Calculated properties

| formula | symmetry | system | experiment | theory | remark | result |
|---|---|---|---|---|---|---|
| Ba(ClO2)2 | Imm2 | - | - | r2SCAN | without LO-TO splitting | highest zone-center phonon 842 cm⁻¹ |
| trigonal In2 Pd3 Zn1 | No. 164 | - | - | r2SCAN, for the best-conducting or the mean polarisation | above a zero of ε1 at 2.44 eV that is too damped to count | energy of the lowest plasmon for the best-conducting or the mean polarisation 12.08 eV |
| monoclinic Ag2 Ba1 Cu1 Te3 | No. 11 | - | - | r2SCAN | - | volume 27.6 Å³ per atom |
| Ta2O5 | C2 | - | - | r2SCAN | - | magnetic moment 0.00 μB per atom |
| trigonal I1 In1 Sr1 | No. 164 | - | - | r2SCAN+rVV10 | - | difference between the highest and the lowest plasma frequency 1.89 eV |
| monoclinic ScOF | P21/c | - | - | HSE06 | - | theoretical band gap 6.45 eV |
| hexagonal B2 Sn1 Zr2 | No. 187 | - | - | r2SCAN | - | magnetic moment 0.00 μB per atom |
| orthorhombic antimony selenoiodide | No. 62 | - | - | G0W0 from r2SCAN | - | least direct gap by G0W0 from r2SCAN 2.22 eV; excess of the least direct gap over the band gap by G0W0 from r2SCAN 0.05 eV |
| BaSb2O4 | P21/m | - | - | HSE06 | - | theoretical least direct gap 4.27 eV |
| monoclinic B2 O5 Si1 | No. 5 | - | - | r2SCAN+rVV10 | - | static dielectric constant 3.4 |
| stibioclaudetite (SbAsO3) | P21/c | - | - | r2SCAN, of the electrons alone, at long wavelengths | - | birefringence 0.135; refractive index 2.055 |
| Li3BiO4 | P42/mnm | - | - | r2SCAN | - | electron effective mass 0.59 electron masses |
| HfSiS | P4/nmm | - | resistivity = 33 μΩ cm (PbFCl-type tetragonal, single crystal, in the basal plane, 300 K, electrical transport) | r2SCAN | - | phonon-limited resistivity at 300 K 16.9 μΩ cm |
| marcasite-type iron diphosphide | No. 58 | - | - | r2SCAN | - | electron effective mass 1.25 electron masses |
| trigonal H1 I1 Si2 | No. 156 | - | - | r2SCAN+rVV10 | - | magnetic moment 0.00 μB per atom |
| trigonal As1 I2 Sb1 Te2 | No. 156 | - | - | r2SCAN+rVV10 | - | lowest optical vibration at Γ 19 cm⁻¹; highest vibration at Γ, with the longitudinal shift 208 cm⁻¹; mean frequency of the polar vibrations 60 cm⁻¹ |
| tetragonal cadmium gallium telluride | No. 121 | - | CdGa2Te4 (I-4): highest zone-centre phonon = 234 cm⁻¹ (Raman scattering) | r2SCAN+rVV10 | without LO-TO splitting | highest zone-center phonon 227 cm⁻¹ |
| SrSb | P63/mmc | - | - | r2SCAN | - | volume 37.5 Å³ per atom |
| LiLaO2 | P21/c | - | - | r2SCAN | - | volume 13.1 Å³ per atom |
| hexagonal Cs1 F3 Sc1 | No. 194 | - | - | r2SCAN+rVV10 | - | least plasma energy over polarisations 0.81 eV; share of sunlight that a flat surface absorbs 70 %; plasmonic quality −ε1/ε2 at 633 nm 0.00; reflectance at 633 nm 31 % |
| cubic Ca2 Rh1 | No. 225 | - | - | r2SCAN | - | density 3.74 g/cm³; energy above competing phases 117 meV/atom; cohesive energy 3.43 eV/atom; states at Fermi level 0.85 per eV per atom |
| monoclinic thorium dicarbide | - | - | formation enthalpy = -117.2 kJ/mol (monoclinic, 298 K) | r2SCAN | - | formation energy -0.39 eV per atom |
| rock-salt indium monoselenide | - | - | - | r2SCAN | - | width of the clear window above the lowest plasmon 0.41 eV; width of the hyperbolic range of photon energy 0.00 eV; chroma C* 33; lightness L* 48; redness a* -5; yellowness b* -32 |
| tetragonal Fe1 Ga4 Sc1 Si1 | No. 123 | - | - | r2SCAN | - | magnetic moment 0.00 μB per atom |
| trigonal Cl6 Mg2 Zn1 | No. 162 | - | - | r2SCAN+rVV10 | - | formation energy -1.95 eV per atom |
| tetragonal Ga1 Ge1 Na1 Se4 | No. 82 | - | - | DD-r2SCANH with spin-orbit coupling | - | excess of the least direct gap over the band gap by DD-r2SCANH 0.00 eV |
| Ba4BiNTe | I4mm | element: Ba | - | PBEsol, harmonic | - | frequency of the lowest optical phonon at the zone's centre by PBEsol (negative if imaginary) 31 cm⁻¹; highest phonon at Γ without the LO shift by PBEsol 380 cm⁻¹; lowest phonon among the waves that double the cell (negative if imaginary) by PBEsol 17 cm⁻¹; most imaginary phonon (negative, or 0 if there is none) by PBEsol 0 cm⁻¹; top of the phonon spectrum by PBEsol 407 cm⁻¹; mean phonon frequency by PBEsol 106 cm⁻¹ |
| orthorhombic Cl1 Ga1 S1 | No. 31 | - | - | vdW-DF3-opt2 | - | volume 23.4 Å³ per atom |
| cubic Lu4 Mg1 Ni1 | No. 216 | - | - | r2SCAN | - | magnetic moment 0.00 μB per atom |
| ZnAl2Se4 | I-4 | - | volume = 23.58 Å³/atom (diffraction) | r2SCAN | - | volume 24.2 Å³ per atom |
| tetragonal As1 Fe1 N1 Th1 | No. 129 | - | - | r2SCAN | - | density-of-states mass of the electrons 0.90 mₑ; electron mass in the lightest direction 0.54 mₑ; electron mass in the heaviest direction 2.09 mₑ; electrons' distance to the next band at their edge 0.85 eV; density-of-states mass of the holes 1.49 mₑ; hole mass in the lightest direction 0.45 mₑ |
| tetragonal Cu1 O4 Sc1 Sr2 | No. 123 | - | - | r2SCAN | - | density 4.52 g/cm³; cohesive energy 5.63 eV/atom |